According to PBEsol, the (10-10) surface of VNi2Be (space group P63/mmc) (no spin) has a work function of 4.39 eV.

At the r2SCAN level, a (011)-oriented surface of orthorhombic Cu6AuO8 (space group Immm, no. 71) (slab: large) shows an adsorption energy of H2O by r2SCAN of -1.35 eV and an adsorption energy of NH3 by r2SCAN of -1.54 eV.

At the r2SCAN level, trigonal MoAuB2 (space group P3m1, no. 156) shows a shear modulus of 103 GPa and a Young's modulus of 267 GPa.

Measurements on In2Se3 (P63/mmc) find a density of 5.67 g/cm³. Measurements on In2Se3 (phase not stated) find a cohesive energy of 3.05 eV per atom (heats of formation). According to r2SCAN+rVV10, In2Se3 (space group P31m) has a density of 5.77 g/cm³, an energy above competing phases of 26 meV/atom and a cohesive energy of 3.33 eV/atom.

According to r2SCAN, Sc3O4F (space group Cmc21) has a bulk modulus of 145 GPa.

According to r2SCAN, La4Ni13 (space group R-3m) has a volume of 15.5 Å³ per atom.

According to HSE06+D3, tetragonal Al2CTe (space group I-42d, no. 122) has a theoretical least direct gap of 1.32 eV, a theoretical band gap with spin-orbit coupling of 1.19 eV, a density of 4.49 g/cm³ and an energy above competing phases of 77 meV/atom.

According to r2SCAN, hexagonal KW19N30 (space group P-6, no. 174) has a formation energy of -0.49 eV per atom.

According to r2SCAN, monoclinic Mo36N19 (space group Cm, no. 8) has a formation energy of -0.36 eV per atom.

According to r2SCAN+rVV10, orthorhombic Ba4MgTeO8 (space group Cmmm, no. 65) has a density of 6.25 g/cm³, an energy above competing phases of 3 meV/atom and a cohesive energy of 5.25 eV/atom.

Experimentally, YCrB4 (Pbam) has a volume of 9.87 Å³/atom (diffraction). According to r2SCAN+rVV10, YCrB4 (space group Pbam) has a volume of 9.8 Å³ per atom.

At the r2SCAN level, tetragonal SrThW4Si4C2 (space group P4/mmm, no. 123) shows a magnetic moment of 0.00 μB per atom.